1. HfGeSi2O8 (space group Pm): PET-OMAD-S+D3(BJ) (machine-learned potential) shear modulus (Hill average) 152.5 GPa, Young's modulus (Hill average) 382.9 GPa
2. ordered Ge0.5Si0.5C (space group P63mc), keeping the SnSiC2 lattice: PET-MAD-S 1.6 (machine-learned potential) shear modulus (Hill average) 133.3 GPa, Young's modulus (Hill average) 273.1 GPa, elastic constant C11 286.5 GPa, elastic constant C12 14.04 GPa, elastic constant C13 -7.50 GPa, elastic constant C33 290.2 GPa
3. Zn4SnSiO8 (space group F-43m): rigid-ion Morse (force field) shear modulus (Hill average) 51.69 GPa, Young's modulus (Hill average) 139.5 GPa, elastic constant C11 188.7 GPa, elastic constant C12 136.9 GPa, elastic constant C44 81.89 GPa, Poisson's ratio (Hill average) 0.349
4. GaB2As2Sb (space group P3m1): r²SCAN shear modulus (Hill average) 75.26 GPa, Young's modulus (Hill average) 179.5 GPa, elastic constant C11 198.9 GPa, elastic constant C12 45.90 GPa, elastic constant C13 37.54 GPa
5. gold (space group I4/mmm): EAM (force field) shear modulus (Hill average) 22.15 GPa, Young's modulus (Hill average) 63.46 GPa, elastic constant C11 160.5 GPa, elastic constant C12 158.8 GPa, elastic constant C13 143.9 GPa, elastic constant C33 193.5 GPa [experiment: Au (Fm-3m): shear modulus = 27 GPa, Young's modulus = 74.5 GPa (electrodeposit)]
6. Zn3Al2O6 (space group R3m): SevenNet-l3i5 (machine-learned potential) shear modulus (Hill average) 52.74 GPa, Young's modulus (Hill average) 143.0 GPa, elastic constant C11 231.7 GPa, elastic constant C12 146.7 GPa, elastic constant C13 104.6 GPa, elastic constant C33 315.6 GPa
7. ordered PbS0.5Se0.5 (space group Fd-3m): PET-MAD-S 1.6 (machine-learned potential) shear modulus (Hill average) 24.58 GPa, Young's modulus (Hill average) 63.67 GPa, highest zone-centre vibration of the computed cell 186.6 cm⁻¹, energy relative to the R-3m order -0.005 meV/atom, Poisson's ratio (Hill average) 0.295, longitudinal speed of sound in a polycrystal 3.302 km/s
8. rock salt tin monoselenide: GGA-PBE shear modulus (Hill average) 29.81 GPa, Young's modulus (Hill average) 74.50 GPa, elastic constant C11 125.8 GPa, elastic constant C12 11.44 GPa, elastic constant C44 18.67 GPa, Poisson's ratio (Hill average) 0.249 [experiment: SnSe (Pnma): Young's modulus = 26.4 GPa (ultrasonic pulse echo); SnSe (α, Pnma): shear modulus = 16 GPa, Poisson's ratio = 0.22]
9. Zn4SSeTe2 (space group P-42m): PET-OMat-S+D3(BJ) (machine-learned potential) shear modulus (Hill average) 24.52 GPa, Young's modulus (Hill average) 64.18 GPa, elastic constant C11 76.17 GPa, elastic constant C12 47.46 GPa, elastic constant C13 45.29 GPa, elastic constant C33 75.57 GPa
10. 2H-gallium antimonide: GGA-PBEsol (remark: doubtful) shear modulus (Hill average) 29.03 GPa, Young's modulus (Hill average) 72.76 GPa, elastic constant C11 93.39 GPa, elastic constant C12 35.10 GPa, elastic constant C13 19.59 GPa, elastic constant C33 107.2 GPa [experiment: GaSb (phase not stated): shear modulus = 34.2 GPa (isotropic average); GaSb (sphalerite, F-43m): Young's modulus = 76 GPa]
11. ordered Sb2Se1.5Te1.5 (space group Pm): MACE-MPA-0+D3(BJ) (machine-learned potential) shear modulus (Hill average) 9.40 GPa, Young's modulus (Hill average) 24.94 GPa
12. Ra2SrP2O8 (space group R-3m): PET-MAD-S 1.6 (machine-learned potential) shear modulus (Hill average) 22.87 GPa, Young's modulus (Hill average) 61.86 GPa, elastic constant C11 99.85 GPa, elastic constant C12 70.57 GPa, elastic constant C13 41.20 GPa, elastic constant C33 124.2 GPa
13. LaScIn2O6 (space group P-3m1): MACE-MPA-0+D3(BJ) (machine-learned potential) shear modulus (Hill average) 48.17 GPa, Young's modulus (Hill average) 130.1 GPa, elastic constant C11 209.6 GPa, elastic constant C12 130.0 GPa, elastic constant C13 111.5 GPa, elastic constant C33 189.1 GPa
14. C (space group Fd-3m): CHGNet 0.3.0 (machine-learned potential) shear modulus (Hill average) 245.5 GPa, Young's modulus (Hill average) 585.8 GPa, elastic constant C11 554.4 GPa, elastic constant C12 199.4 GPa, elastic constant C44 305.2 GPa, Poisson's ratio (Hill average) 0.193 [experiment: shear modulus = 535.7 GPa (diamond, isotropic polycrystal average), Young's modulus = 1143 GPa (diamond, CVD), C11 = 1077 GPa (diamond, single crystal, 298 K), C12 = 125.2 GPa (diamond), C44 = 575.8 GPa (diamond, single crystal, 298 K), Poisson's ratio = 0.07 (diamond, CVD)]
15. ordered W0.5Mo0.5N (space group P-3m1): SevenNet-0 (machine-learned potential) shear modulus (Hill average) 128.5 GPa, Young's modulus (Hill average) 347.8 GPa, elastic constant C11 569.2 GPa, elastic constant C12 363.9 GPa, elastic constant C13 216.9 GPa, elastic constant C33 838.4 GPa
16. MgCoO2 (space group P3m1): GGA-PBE (remark: not the ground state) shear modulus (Hill average) 38.58 GPa, Young's modulus (Hill average) 104.9 GPa, elastic constant C11 186.0 GPa, elastic constant C12 107.9 GPa, elastic constant C13 90.17 GPa, elastic constant C33 179.4 GPa